First-principles data

Compound	Space group	System	experiment	Theory	Remark	E_f [eV per atom]
SnGe7	Pmm2, No. 25	-	-	LDA	-	0.0
Hf2Ti5N7	C2/m	C2/m order with 48% unlike pairs	-	GGA-PBEsol	-	-1.9
Ta2MoN3	P-6	-	-	MACE-MPA-0 (machine-learned potential)	-	-0.7
HfTiO4	R-3m	-	HfTiO4 (orthorhombic alpha-PbO2 type, disordered, Pbcn): formation enthalpy = -2034 kJ/mol (powder, 298 K, oxide-melt solution calorimetry with tabulated oxide enthalpies)	WC	doubtful: it includes the strain energy of another functional's geometry	-3.2
AlBN2	Cm, No. 8	-	-	rev-vdW-DF2	-	-1.1
TaW	P3m1, No. 156	-	-	PET-OMAD-S (machine-learned potential)	-	0.4
HfVP2	Imm2, No. 44	-	-	GGA-PBEsol	-	-1.0
YLuScAlO6	R3	-	-	MACE-MPA-0 (machine-learned potential)	-	-3.5
Ag2SeP	R-3m, No. 166	-	-	PET-OMat-S (machine-learned potential)	-	0.2
TiO2-II	Pbcn, No. 60	-	TiO2 (phase not stated): formation enthalpy = -944.7 kJ/mol, or -3.264 eV/atom (298 K)	GGA-PBEsol	doubtful: it includes the strain energy of another functional's geometry	-3.1
AlNb2	P63/mmc, No. 194	-	-	GGA-PBEsol	-	-0.2
NbTi2Al6	C222, No. 21	-	-	SCAN	-	-0.2
Al3B4N7	Cm, No. 8	-	-	LDA	doubtful: it includes the strain energy of another functional's geometry	-1.1
orthorhombic perovskite MgGeO3	-	-	MgGeO3 (phase not stated): formation enthalpy = -1208.3 kJ/mol (298 K)	LDA	doubtful: it includes the strain energy of another functional's geometry	-2.4
Li5PO	F-43m, No. 216	-	-	GGA-PBE	doubtful: it includes the strain energy of another functional's geometry	-0.8
La3C2I	P-3m1, No. 164	-	-	PET-OMAD-S (machine-learned potential)	-	-0.4